Simulation summary

[rev-vdW-DF2] Sn5SbAs6 (Cm): computed energy gap = 0.00 eV
[HSE06@PBE] Ge2Sb2Se5 (P-3m1): computed energy gap = 0.45 eV
[PBE0] tetragonal TiPbO3 (P4mm), under biaxial strain of -1% in the (001) plane: computed energy gap = 3.64 eV
[DFT-PBE] ZnCd3O4 (P-43m), +1% biaxial strain in the (001) plane: computed energy gap = 0.00 eV; vs measured: unstrained ZnCd3O4 (alloy, Fm-3m): optical gap = 2.8 eV